First-principles data

When tetragonal Rh4AuMg3 in I41/amd (pressurized to 5 GPa) is calculated with DFT (PBEsol), the cell volume per atom is 14.3 A^3/atom.
When trigonal BaSn2Te3 in P-3m1 (-1.2% [0001] uniaxial strain) is calculated with HSE06 hybrid DFT, the cell volume per atom is 35.8 A^3/atom.
When TiAl3-type Pd3In in I4/mmm (biaxially strained by -3% in the (001) plane) is calculated with r2SCAN meta-GGA, the cell volume per atom is 15.8 A^3/atom.
We ran DFT (PBEsol) on hexagonal PtAu5 in P-62m and found that its cell volume per atom is 16.7 A^3/atom.
When Cu2Ni3Sn2 in C2/m (-1.5% biaxial strain in the (001) plane) is calculated with r2SCAN meta-GGA, the cell volume per atom is 15.5 A^3/atom.
We ran r2SCAN meta-GGA on tetragonal Cr5Ir in P4/mmm (biaxially strained by -3% in the (100) plane) (remark: doubtful) and found that its cell volume per atom is 12.9 A^3/atom.
As measured, unstrained Fe (Fm-3m) has a volume of 11.89 Å³/atom (diffraction). When fcc Fe in Fm-3m (-0.5% uniaxial strain along [110]) is calculated with MEAM (force field), the cell volume per atom is 11.7 A^3/atom.
We ran DFT (PBEsol) on rhombohedral La2NiVO6 in R-3 and found that its cell volume per atom is 11.5 A^3/atom.
We ran HSE06+D3 on trigonal InGa7Se5S3 in P3m1 (biaxially strained by -1.5% in the (0001) plane) and found that its cell volume per atom is 23.9 A^3/atom.
In the lab, UAsSb (P4/nmm) shows a volume of 24.32 Å³/atom (diffraction). We ran PET-OMat-S (machine-learned potential) on tetragonal UAsSb in P4/nmm and found that its cell volume per atom is 24.0 A^3/atom.
When NbO2 (I41/a) is measured, the volume is 11.72 Å³/atom (diffraction). When monoclinic NbO2 in C2/m is calculated with MACE-MPA-0 (machine-learned potential), the cell volume per atom is 14.0 A^3/atom.
We ran DFT-LDA on rhombohedral Pd6Te5S in R32 and found that its cell volume per atom is 19.6 A^3/atom.
In experiments on Sb2Te3 (R-3m), the volume is 31.97 Å³/atom (302 K, diffraction). We ran r2SCAN meta-GGA on rhombohedral Sb2Te3 in R-3c and found that its cell volume per atom is 36.3 A^3/atom.
We ran r2SCAN meta-GGA on hexagonal Y3InN2 in P63/mmc (pressurized to 12 GPa) and found that its cell volume per atom is 17.3 A^3/atom.
We ran PET-OMat-S (machine-learned potential) on Ag3TeSe4 in Cmmm (remark: doubtful: the cells may differ in a second way, such as a distortion that only some of them made, so their differences needn't come from the stated change) and found that its cell volume per atom is 22.6 A^3/atom.
We ran PET-OMAD-S (machine-learned potential) on monoclinic InGaAl4Bi2Sb4 in Cm and found that its cell volume per atom is 30.8 A^3/atom.
We ran PET-OMAD-S (machine-learned potential) on HgMg2Zn2SeTe4 in Cm (+1% biaxial strain in the (010) plane) and found that its cell volume per atom is 30.4 A^3/atom.
When tetragonal La5OsSe4 in I4/m is calculated with PET-OMat-S (machine-learned potential), the cell volume per atom is 28.7 A^3/atom.
We ran DFT (PBEsol) on Cu2InAlSe4 in Fmm2 and found that its cell volume per atom is 22.7 A^3/atom.
We ran PET-MAD-S 1.6+D3(BJ) (machine-learned potential) on trigonal PoBiBr in P3m1 and found that its cell volume per atom is 35.3 A^3/atom.
When cubic YAgCuSn in F-43m is calculated with MACE-MPA-0 (machine-learned potential), the cell volume per atom is 20.3 A^3/atom.
When trigonal In6P4AsSb in P3m1 (biaxially strained by -2% in the (0001) plane) is calculated with r2SCAN meta-GGA, the cell volume per atom is 26.9 A^3/atom.
We ran AM05 on monoclinic Li2BaSiSTeSe2 in Cm and found that its cell volume per atom is 25.9 A^3/atom.
When cubic Rb2RuI6 in Fm-3m is calculated with DFT (PBEsol), the cell volume per atom is 37.3 A^3/atom.
When cubic Ta15Ru in Pm-3m is calculated with PET-OMat-S (machine-learned potential), the cell volume per atom is 17.9 A^3/atom.
We ran DFT (PBEsol) on In3Al2N2P3 in R3m (-1% biaxial strain in the (0001) plane) and found that its cell volume per atom is 18.9 A^3/atom.
We ran PET-OMat-S (machine-learned potential) on tetragonal PuPt2Si2 in P4/nmm (biaxially strained by +0.5% in the (001) plane) (remark: not the ground state) and found that its cell volume per atom is 17.7 A^3/atom.
When LuAgTeSe in P2/m is calculated with PET-MAD-S 1.6 (machine-learned potential), the cell volume per atom is 25.9 A^3/atom.
We ran DFT (PBEsol) on trigonal Pb4Mg2Se5Te in P-3m1 and found that its cell volume per atom is 26.6 A^3/atom.
When tetragonal RbCuWO4 in I-4 (biaxially strained by +3% in the (001) plane) is calculated with r2SCAN meta-GGA, the cell volume per atom is 19.5 A^3/atom.
We ran HSE06+D3(BJ) on monoclinic Hf2NbSnS8 in P2/m and found that its cell volume per atom is 20.5 A^3/atom.
We ran r2SCAN meta-GGA on orthorhombic Nb3AlN in Cmcm and found that its cell volume per atom is 14.7 A^3/atom.